First-principles data

At the r²SCAN level, CaLaCoCuGe2N2 (Pmm2) shows a density ρ of 6.27 g cm⁻³, a ΔE vs. competing phases of 33 meV/atom, an E_coh per atom of 4.71 eV atom⁻¹ and a density of states at the Fermi level of 0.25 per eV per atom.
According to HSEsol, Mg5Be11Ga2Te18 (P1) has a theoretical minimum direct energy gap of 0.89 eV and a density ρ of 4.80 g cm⁻³.
According to r²SCAN, Sr3Ga2V3O12 (Ia-3d) has a mean atomic volume of 13 Å³/atom.
According to r²SCAN, IrTaO4 (I4_1md) has a ΔH_f of -2.1 eV atom⁻¹.
At the r2SCAN+rVV10 level, NaMg2GaTe4 (Pnma) shows a shear modulus μ of 9 GPa and a Young modulus of 22 GPa.
According to r²SCAN, CuTi27N26 (Fm-3m) (NSP calculation) has a ΔH_f of -1.8 eV atom⁻¹.
At the r2SCAN+U level, the neutral v_O defect in MgCo3Al8O16 (P-4m2) shows a vacancy-induced Δμ_tot of 0.00 Bohr magnetons.
At the r²SCAN level, MgSc5Nb6O24 (P-1) (remark: the magnetic order is undecided) shows a maximum local magnetic moment of 0.73 Bohr magnetons, a saturation magnetic polarisation J_s of 0.03 T and an energy of the lowest non-ferromagnetic order relative to the ferromagnetic state of 0.0 meV per magnetic atom.
According to r²SCAN, CdCoO3 (Pnma) has a shear modulus μ of 62 GPa and a Young modulus of 162 GPa.
According to r2SCAN+rVV10, Pr12In5As9 (P31m) has a density ρ of 6.65 g cm⁻³ and a density of states at the Fermi level of 0.424 per eV per atom.
At the r²SCAN level, the (210) surface of ε-FeSi (P213) shows a specific surface energy of 2.3 J/m^2.
At the r2SCAN+rVV10 level, the (110) surface of Na2ZnSe2 (Ibam) shows a specific surface energy of 0.5 J/m^2.
According to r2SCAN+U+rVV10, TiGe6NbMoF24 (P-1) has a density ρ of 3.92 g cm⁻³ and a ΔE vs. competing phases of 17 meV/atom.
According to a learned potential, on slabs that it relaxed and DFT didn't, MgTiGaB3 (P-3m1) has an average surface energy of the equilibrium crystal shape from slabs relaxed with a machine-learned potential rather than DFT of 1.68 J/m^2, an area fraction of the dominant facet family in the Wulff shape (MLIP-relaxed slabs, no DFT relaxation) of 49 %, a flatness of the Wulff polyhedron based on surface slabs relaxed only with a machine-learned force field of 2.23, an elongation of the Wulff construction from slabs optimized with a machine learning interatomic potential but not with DFT of 1 and an ECS sphericity from MLFF-relaxed slabs without DFT relaxation of 0.83.
At the r²SCAN level, WPtAg (I4mm) shows a magnetization M of 0.0 μB per atom.
According to r²SCAN, BiMg2ScO6 (R3) has a density ρ of 5.75 g cm⁻³, a ΔE vs. competing phases of 5 meV/atom and an E_coh per atom of 5.16 eV atom⁻¹.
According to G₀W₀@r2SCAN (with r2SCAN's spin-orbit coupling added), Sn3SiO5 (P2_1) has a theoretical direct QP gap (G₀W₀+SOC) of 3.24 eV and a theoretical energy difference between the lowest direct and fundamental quasiparticle gaps (G₀W₀ including spin–orbit coupling) of 0.32 eV.
According to r²SCAN, the (10-10) surface of Ba3Pt4Au11 (P-62m) has a specific surface energy of 1.0 J/m^2.
According to HSE06, Ba3Sc2N4 (C2/c) has a theoretical band-gap energy of 2.5 eV.
According to r2SCAN+rVV10, the (100) surface of Eu3IrC4 (C2/m) has a specific surface energy of 1.1 J/m^2.
According to r²SCAN, Mn2PtB2 (Cmmm) has a density ρ of 10.15 g cm⁻³, a ΔE vs. competing phases of 26 meV/atom, an E_coh per atom of 5.39 eV atom⁻¹ and a density of states at the Fermi level of 0.16 per eV per atom.
According to RPBE, the (001) surface of Cu2Te3 (C2/m) has a CO adsorption energy (RPBE) of -0.01 eV, a COOH adsorption energy (RPBE) of 0.26 eV and a RPBE adsorption energy difference (CO minus COOH) of -0.27 eV.
According to r²SCAN, Rb4BaSrTh2O8 (C2/m) has a magnetization M of 0.0 μB per atom.
According to r²SCAN, LaMn2AsN (Cmcm) has a shear modulus μ of 71 GPa and a Young modulus of 172 GPa.
According to r²SCAN, Hf3SnO8 (C2/c) has a magnetization M of 0.0 μB per atom.
At the r2SCAN+rVV10 level, Lu4Zr3O12 (P-1) shows a ΔH_f of -3.9 eV atom⁻¹.
At the r2SCAN+rVV10 level, NaLiGe (R-3m) shows a B_0 of 26 GPa.
At the HSE06 level, alpha-tin monosulfide (Pnma) shows a theoretical band-gap energy of 1.1 eV. As measured, SnS (Pnma) has a band gap of 1.05 eV (alpha-SnS, orthorhombic Pnma).
At the the study of adsorption in HSE06 (starting from r2SCAN's structures) level, the (001) surface of Ga7BN8 (Cm) (remark: on one of two sides that nearly tie) shows a HSE06 ΔE_ads(H) of -0.87 eV.
At the r²SCAN level, Mn8Ge2B3 (Pmmn) shows a magnetization M of 0.0 μB per atom.
According to r²SCAN, the H_i defect in Ni4GeAs3 (P6_3/mmc) (remark: in a cell of 16 atoms) has a binding energy (BE) of one additional H atom of -0.93 eV and a V(host + one H atom) − V(host) of 3.4 Å³.
According to r2SCAN+rVV10, the (110) surface of InGaN2 (Pmc21) has a specific surface energy of 1.7 J/m^2.